[DD-r2SCANH with spin-orbit coupling] Zn₂Li₃SbO₆ [C2/m, no. 12]: Eg^dir − Eg (DD-r2SCANH) = 0.17 eV
[r²SCAN] Ta2Nb2C3 [C2/m]: net magnetic moment μ = 0.00 Bohr magnetons per atom
[a Pourbaix diagram (r2SCAN, with tabulated energies of ions and oxides)] Nb3Al2C [P4132], pH: 7: Pourbaix decomposition energy at pH 7 and 1.23 V = 7.55 eV atom⁻¹, proportion of atoms other than O and H forming aqueous or gaseous species at 1.23 V and pH 7 = 17 %, V(O-containing solid products)/V(parent) at pH 7, E = 1.23 V = 2.1
[r2SCAN+rVV10, against HSE06's band edges] Te7O6F30 [R-3], Mn on Te's site: depth of the donor charge transition level from the CBM = 3.70 eV, defect acceptor level above the valence band edge = 2.22 eV, min(ET − EV, EC − ET) for the deepest defect level = 2.22 eV, photon energy ħω_max at the maximum of the defect emission band = 1.91 eV, classical barrier for nonradiative carrier capture = 1.42 eV
[spin-polarised G₀W₀@HSE06 (with r2SCAN+U's spin-orbit coupling added)] pyrophanite (manganese titanate), start: HSE06: HSE06+G0W0 band gap with spin-orbit coupling = 4.21 eV, splitting between majority- and minority-spin CBMs (HSE06-based G0W0, SOC included) = 0.00 eV, offset of the lowest unoccupied d level above the conduction band edge from HSE06-based G₀W₀ including spin-orbit coupling = 0.00 eV
[G₀W₀@r2SCAN] magnesium metastannate (MgSnO₃) [Cmcm, no. 63], atoms: as cut: calculated G0W0 band gap = 4.55 eV; vs expt.: MgSnO3 (phase not stated): optical gap = 3.38 eV (film, direct allowed, spray-deposited from 1:1 Mg:Sn solution, annealed at 500 C, Tauc plot)
[r2SCAN, for its lowest face] FeNb3S6 [P6322]: surface energy γ = 0.62 J/m2, work function Φ = 4.36 eV
[r2SCAN+rVV10] B8 magnesium telluride(10-10): surface energy per unit area = 0.61 J/m2
[r²SCAN] V₁₆ScLu₁₅O₆₄ [I-4m2, no. 119]: net magnetic moment μ = 0.00 Bohr magnetons per atom
[r²SCAN] Al₃Y₅C₄ [C2/m, no. 12]: bulk elastic modulus = 87 GPa
[HSE06] NbFe₃Sr₃Si₂O₁₄ [P321, no. 150]: calculated band-gap energy = 4.11 eV
[r²SCAN] AlAu₂Pd₈ [C2/m, no. 12]: ρ = 12.62 g/cm³, energy above the convex hull of competing phases = 6 meV atom⁻¹, energy of cohesion = 4.22 eV atom⁻¹, density of states at the Fermi level = 0.85 per eV per atom
[r2SCANh] Ca3Pd2Sn2 [Pbcm]: net magnetic moment μ = 0.00 Bohr magnetons per atom
[the study of doping limits (r2SCAN, against HSE06's band edges)] ZnMg₈N₆ [P6₃/mcm, no. 193]: n-type Fermi-level pinning position below the conduction band edge = -0.32 eV, E_pin(p-type) − E_VBM = 0.19 eV, min(n-type doping limit below CBM, p-type doping limit above VBM) = -0.32 eV
[r2SCAN+rVV10, without spin-orbit coupling, averaged at 300 K, over all directions] Tb3NS3 [Pnma]: mean hole effective mass mh* = 1.32 m_e
[r²SCAN] Zn₂Zr₁₃(10-1) [P-1, no. 2]: surface energy per unit area = 1.82 J/m2